First-principles data

We ran PBEsol on AgCu2Sn (space group Pmm2) (-0.75% uniaxial strain along [001]) (remark: doubtful) and found that its electronic density of states near the Fermi level (within about 0.2 eV) is 0.276 states/eV per atom.
When WRe7 (space group No. 47) (+3% uniaxial strain along [100], other dimensions held) is calculated with SevenNet-0 (machine-learned potential), the elastic strain energy is 16.08 meV atom⁻¹ and the uniaxial tensile stress (negative in compression) is 10.81 GPa.
We ran PBEsol on Sr2SeSO2 (space group No. 9) (+1% biaxial strain in the (001) plane) and found that its elastic strain energy is 1.188 meV atom⁻¹ and its mean in-plane stress σ∥ (positive = tensile) is 0.994 GPa.
When LiMoP2O8 (space group No. 14) is calculated with PBE, the net magnetization is 0.08 μB per atom.
When marcasite-type ruthenium diantimonide (space group No. 58) (+2.4% biaxial strain in the (001) plane) is calculated with PBE, the lattice parameter along the a axis is 6.163 Å, the unit-cell edge length b is 6.905 Å, the unit-cell parameter c is 3.188 Å, the theoretical density is 8.436 g/cm^3, the average nearest-neighbour interatomic distance is 2.709 Å and the shortest Ru–neighbor distance in the first coordination shell is 2.709 Å. Measurements on RuSb2 (Pnnm) find a = 5.951, b = 6.674, c = 3.179 Å (diffraction, on the paper's own axes). Measurements on unstrained RuSb2 (loellingite, Pnnm) find a density of 9.063 g/cm³ (298 K).
We ran PBEsol on In3PAs2 (space group No. 156) and found that its ΔEf is -0.20 eV atom⁻¹.
When Ga3As2Sb (space group No. 44) (-3% biaxial strain in the (100) plane) is calculated with MACE-MPA-0+D3(BJ) (machine-learned potential), the average volume per atom is 23.7 Å^3/atom.
We ran HSE06@PBE on Ge5SSe2Te2 (space group Cm) (-1.5% biaxial strain in the (001) plane) (remark: doubtful: the step to a band edge, which was taken from another method's bands, may not hold here) and found that its theoretical smallest direct gap is 0.566 eV.
When MnAu2 (space group No. 139) (+0.8% biaxial strain in the (001) plane) is calculated with PBEsol, the electronic density of states near the Fermi level (within about 0.2 eV) is 0.322 states/eV per atom, the average band velocity magnitude at EF is 7.947 10⁵ m/s, the spin polarisation near the Fermi level is -1.99 %, the largest single-site spin moment (m_max) is 3.702 μ_B, the elastic strain energy is 0.886 meV atom⁻¹ and the mean in-plane stress σ∥ (positive = tensile) is 1.041 GPa. Measurements on unstrained MnAu2 (tetragonal, I4/mmm) find an ordered moment of 3.04 μB (for Mn, 290 K).
When GaVC2 (space group No. 156) is calculated with PBEsol (remark: doubtful), the average volume per atom is 11.8 Å^3/atom.
We ran PBE on Cs2PbHgBr6 (space group No. 123) (remark: doubtful: it includes the strain energy of another functional's geometry) and found that its ΔEf is -1.39 eV atom⁻¹.
We ran optB88-vdW on V5B2Si (space group I4/mcm) (+1.2% uniaxial strain along [100]) and found that its electronic density of states near the Fermi level (within about 0.4 eV) is 0.506 states/eV per atom.
We ran PBEsol0 on ordered Cd0.8Hg0.2S (space group No. 119) and found that its theoretical smallest direct gap is 2.044 eV.
When Ba2ZrNbO6 (space group No. 123) (-2.4% biaxial strain in the (100) plane, other dimensions held) is calculated with PET-OMAD-S (machine-learned potential), the elastic strain energy is 22.55 meV atom⁻¹ and the mean in-plane stress σ∥ (positive = tensile) is -11.37 GPa.
When a two-dimensional structure of ordered SnS1.5Se0.5 (+6% uniaxial strain along a shortest lattice vector, other dimensions held) is calculated with HSE06, the electron affinity (EA) is 5.34 eV.
We ran EAM (force field) on CoCu (space group P-6m2) and found that its bulk modulus K is 141 GPa.
When Mn3Co6Ga2Sb (space group No. 164) is calculated with PET-OMat-S (machine-learned potential) (remark: without LO-TO splitting), the top zone-centre optical mode is 266 cm-1.
We ran PBEsol on Co3Ag (space group No. 47) (+1.5% biaxial strain in the (001) plane) and found that its longest Ag–neighbour distance in the first coordination sphere is 2.665 Å and its strain along the (001) plane normal is -1.545 %.
When Ba2TiNbO6 (space group P4/mmm) (-2% biaxial strain in the (001) plane) is calculated with PBE, the lattice parameter along the a axis is 3.995 Å, the unit-cell parameter c is 8.259 Å, the theoretical density is 6.444 g/cm^3, the average nearest-neighbour interatomic distance is 2.173 Å and the strain along the (001) plane normal is 1.408 %.
We ran rev-vdW-DF2 on Sn2Ge2Se3Te (space group No. 6) (-1.5% biaxial strain in the (001) plane) and found that its average volume per atom is 26.4 Å^3/atom.
When YScNi2Ga10 (space group Pmmm) (+1.5% shear strain between [100] and [001]) is calculated with LDA, the theoretical VBM–CBM gap is 0.00 eV.
When Cs6OCl4 (space group R-3c) (+2% biaxial strain in the (0001) plane) is calculated with PBE, the theoretical VBM–CBM gap is 1.98 eV.
When beta-K2CO3 (space group C2/c) (+1.5% uniaxial strain along [010], other dimensions held) is calculated with SevenNet-0 (machine-learned potential), the elastic strain energy is 0.783 meV atom⁻¹ and the uniaxial tensile stress (negative in compression) is 0.993 GPa.
We ran PBEsol on GaAlAsSb (space group No. 160) and found that its ΔEf is -0.18 eV atom⁻¹.
When Fe3Pt2 (space group I4/mmm) is calculated with PBEsol, the ΔEf is -0.12 eV atom⁻¹.
When NiAuSi2 (space group No. 31) is calculated with PBE, the ΔEf is -0.09 eV atom⁻¹.
We ran PET-OMat-S (machine-learned potential) on HgBe3S2Te2 (space group P3m1) (remark: doubtful: it relaxed to a cell whose proportions differ from the given one's by over 8%) and found that its ΔEf is -0.48 eV atom⁻¹.
When AuZr2 (space group I4/mmm) is calculated with PBEsol, the theoretical VBM–CBM gap is 0.00 eV.
We ran EAM (force field) on Mo3Al (space group No. 71) and found that its average volume per atom is 16.1 Å^3/atom.
When a sheet of MoSeTe (+3% biaxial strain in its plane) is calculated with PBE, the theoretical smallest direct gap is 1.032 eV.
We ran PBEsol on ScGaAl2N4 (space group No. 6) (+3% biaxial strain in the (010) plane) (remark: doubtful) and found that its hole eff. mass (directional harmonic avg.) is 1.298 m0.
When YSc4GaN6 (space group No. 8) (+1% biaxial strain in the (100) plane, other dimensions held) is calculated with r2SCAN, the theoretical smallest direct gap is 0.884 eV.